DFT results

When Pd₂S (#194) is calculated with r2SCAN, the density is 8.517 g cm⁻³, the mean NN distance is 2.456 Å, the lattice parameter a is 3.503 Å, the lattice parameter c is 8.985 Å and the mean distance between the sulfur site and the 6 closest atoms is 2.456 Å.
When In₂GaAlSe₄ (#82) is calculated with HSE06, the density is 4.727 g cm⁻³, the mean NN distance is 2.608 Å, the lattice parameter a is 7.245 Å, the lattice parameter c is 8.596 Å and the mean distance between the selenium site and the 2 closest atoms is 2.409 Å.
We ran PBEsol on CoAg₇ (#139) and found that its density is 10.58 g cm⁻³, its mean NN distance is 2.824 Å, its lattice parameter a is 5.662 Å, its lattice parameter c is 7.968 Å and its mean distance between the cobalt site and the 12 closest atoms is 2.827 Å.
We ran r2SCAN on Ga₂Al₂NSb₃ (#5) and found that its density is 5.145 g cm⁻³, its mean NN distance is 2.228 Å, its lattice parameter a is 12.55 Å, its b-axis lattice constant is 5.749 Å, its lattice parameter c is 5.761 Å and its lattice parameter β (conventional cell) is 117.2 °.
When MgCd₇S₄Se₄ (#156) is calculated with r2SCAN, the density is 4.851 g cm⁻³, the mean NN distance is 2.572 Å, the lattice parameter a is 4.237 Å, the lattice parameter c is 27.64 Å and the mean distance between the cadmium site and the 4 closest atoms is 2.603 Å.
We ran PBEsol on BaZn₂O₃ (#65) and found that its density is 5.654 g cm⁻³, its mean NN distance is 2.033 Å, its lattice parameter a is 4.287 Å, its b-axis lattice constant is 11.57 Å, its lattice parameter c is 3.743 Å and its mean distance between the zinc site and the 4 closest atoms is 2.026 Å.
We ran PBEsol on WCu₃Ni₄ (#139) and found that its density is 11.11 g cm⁻³, its mean NN distance is 2.490 Å, its lattice parameter a is 3.638 Å, its lattice parameter c is 13.77 Å and its mean distance between the copper site and the 12 closest atoms is 2.529 Å.
We ran PBEsol on ZrFe2In (P4/mmm) and found that its density is 8.899 g cm⁻³, its mean NN distance is 2.683 Å, its lattice parameter a is 4.276 Å, its lattice parameter c is 3.243 Å and its mean distance between the zirconium site and the 14 closest atoms is 2.860 Å.
When ThBi (#74) is calculated with PBEsol, the density is 12.44 g cm⁻³, the mean NN distance is 3.308 Å, the lattice parameter a is 6.872 Å, the b-axis lattice constant is 10.36 Å and the lattice parameter c is 6.616 Å.
When NiW (#221) is calculated with PBEsol, the density is 15.44 g cm⁻³, the mean NN distance is 2.568 Å, the lattice parameter a is 2.966 Å and the mean distance between the tungsten site and the 8 closest atoms is 2.568 Å.
When InAlS₂ (#166) is calculated with r2SCAN, the density is 4.191 g cm⁻³, the mean NN distance is 2.619 Å, the lattice parameter a is 3.543 Å, the lattice parameter c is 22.51 Å and the mean distance between the sulfur site and the 3 closest atoms is 2.430 Å.
We ran r2SCAN on La₂GaAl₂Sb (#187) and found that its density is 5.670 g cm⁻³, its mean NN distance is 2.860 Å, its lattice parameter a is 4.503 Å, its lattice parameter c is 8.725 Å and its mean distance between the antimony site and the 3 closest atoms is 2.600 Å.
When Mo₃Ag₄Cu (#10) is calculated with r2SCAN, the density is 10.18 g cm⁻³, the mean NN distance is 2.610 Å, the lattice parameter a is 5.256 Å, the b-axis lattice constant is 2.645 Å, the lattice parameter c is 9.213 Å and the lattice parameter β (conventional cell) is 94.28 °.
We ran HSE06 on CaCuO₂ (#59) and found that its density is 4.823 g cm⁻³, its mean NN distance is 2.081 Å, its lattice parameter a is 3.055 Å, its b-axis lattice constant is 4.992 Å, its lattice parameter c is 6.124 Å and its mean distance between the copper site and the 6 closest atoms is 2.197 Å.
When KAl6 (Pm-3m) is calculated with r2SCAN, the density is 1.377 g cm⁻³, the mean NN distance is 2.790 Å, the lattice parameter a is 6.235 Å and the mean distance between the aluminum site and the 5 closest atoms is 2.616 Å.
We ran r2SCAN on wurtzite CdO (P63mc) (started as Cmc21) and found that its density is 6.473 g cm⁻³, its mean NN distance is 2.200 Å, its lattice parameter a is 3.665 Å, its lattice parameter c is 5.663 Å and its minimum nearest-neighbour distance for Cd is 2.200 Å. When CdO (Fm-3m) is measured, the density is 8.11 g/cm³ (specific gravity).
When CuCo₃Au₃In₃ (#156) is calculated with PBEsol, the density is 11.77 g cm⁻³, the mean NN distance is 2.576 Å, the lattice parameter a is 4.251 Å, the lattice parameter c is 10.60 Å and the mean distance between the cobalt site and the 11 closest atoms is 2.695 Å.
When Co4PdRu3 (P-6m2) is calculated with PBEsol (remark: not the ground state), the density is 11.05 g cm⁻³, the mean NN distance is 2.537 Å, the lattice parameter a is 5.232 Å, the lattice parameter c is 4.091 Å and the mean distance between the ruthenium site and the 12 closest atoms is 2.576 Å.
We ran PBEsol on PrRuSi (P4/nmm) and found that its density is 7.697 g cm⁻³, its mean NN distance is 2.615 Å, its lattice parameter a is 4.167 Å, its lattice parameter c is 6.710 Å and its mean distance between the ruthenium site and the 4 closest atoms is 2.414 Å. Measurements on it find a = 4.192, c = 6.88 Å (diffraction).
When Cr₃S₄ (#148) is calculated with r2SCAN, the density is 4.187 g cm⁻³, the mean NN distance is 2.271 Å, the lattice parameter a is 8.764 Å, the lattice parameter c is 10.17 Å and the mean first-shell distance at the S site is 2.282 Å. When Cr3S4 (C2/m) is measured, the density is 4.16 g/cm³.
When Cr₂AgN (#59) is calculated with PBEsol (remark: not the ground state), the density is 8.022 g cm⁻³, the mean NN distance is 2.136 Å, the lattice parameter a is 2.895 Å, the b-axis lattice constant is 3.852 Å, the lattice parameter c is 8.384 Å and the mean distance between the silver site and the 12 closest atoms is 2.835 Å.
When Ga₃Al₃N₄Sb₂ (#156) is calculated with r2SCAN, the density is 5.064 g cm⁻³, the mean NN distance is 2.063 Å, the lattice parameter a is 3.119 Å, the lattice parameter c is 22.95 Å and the mean distance between the antimony site and the 4 closest atoms is 3.032 Å.
When HfCo₂Al (#123) is calculated with r2SCAN, the density is 9.898 g cm⁻³, the mean NN distance is 2.579 Å, the lattice parameter a is 6.033 Å, the lattice parameter c is 5.962 Å and the mean distance between the hafnium site and the 8 closest atoms is 2.615 Å.
We ran PBEsol on KLaHf₂O₆ (#38) and found that its density is 7.686 g cm⁻³, its mean NN distance is 2.176 Å, its lattice parameter a is 8.221 Å, its b-axis lattice constant is 5.746 Å, its lattice parameter c is 5.772 Å and its mean distance between the hafnium site and the 6 closest atoms is 2.056 Å.
We ran PBEsol on cubic Laves phase Ni₂Gd and found that its density is 10.28 g cm⁻³, its mean NN distance is 2.647 Å, its lattice parameter a is 7.081 Å and its mean distance between the nickel site and the 6 closest atoms is 2.503 Å. In experiments on it, a = 7.206 Å (MgCu2 type, X-ray diffraction).
When Zr₃N (#182) is calculated with r2SCAN, the density is 6.522 g cm⁻³, the mean NN distance is 2.267 Å, the lattice parameter a is 5.665 Å, the lattice parameter c is 5.270 Å and the mean distance between the nitrogen site and the 6 closest atoms is 2.267 Å.
We ran HSE06 on KBiSSe (P2/m) and found that its density is 5.147 g cm⁻³ and its mean NN distance is 2.974 Å.
We ran r2SCAN on Pb₂SnCdTe₄ (#160) (R3m ordering, 10% unlike pairs) and found that its density is 7.395 g cm⁻³, its mean NN distance is 3.174 Å, its lattice parameter a is 4.511 Å and its lattice parameter c is 88.38 Å.
When Cr₄Zn₂CP (#164) is calculated with PBEsol, the density is 6.907 g cm⁻³, the mean NN distance is 2.253 Å, the lattice parameter a is 2.744 Å, the lattice parameter c is 14.08 Å and the mean distance between the phosphorus site and the 6 closest atoms is 2.348 Å.
When CoAuAgIn (F-43m) is calculated with r2SCAN (remark: not the ground state), the density is 11.67 g cm⁻³, the mean NN distance is 2.807 Å, the lattice parameter a is 6.482 Å and the mean distance between the cobalt site and the 8 closest atoms is 2.807 Å.
When TiGaPt10P2 (I4/mmm) is calculated with r2SCAN, the density is 16.66 g cm⁻³, the mean NN distance is 2.539 Å, the lattice parameter a is 5.563 Å, the lattice parameter c is 13.72 Å and the mean distance between the gallium site and the 12 closest atoms is 2.796 Å.
We ran r2SCAN+D3(BJ) on LiP₂VS₆ (#13) (remark: not the ground state) and found that its density is 2.666 g cm⁻³, its mean NN distance is 2.111 Å, its lattice parameter a is 6.663 Å, its b-axis lattice constant is 10.42 Å, its lattice parameter c is 5.829 Å and its lattice parameter β (conventional cell) is 106.1 °.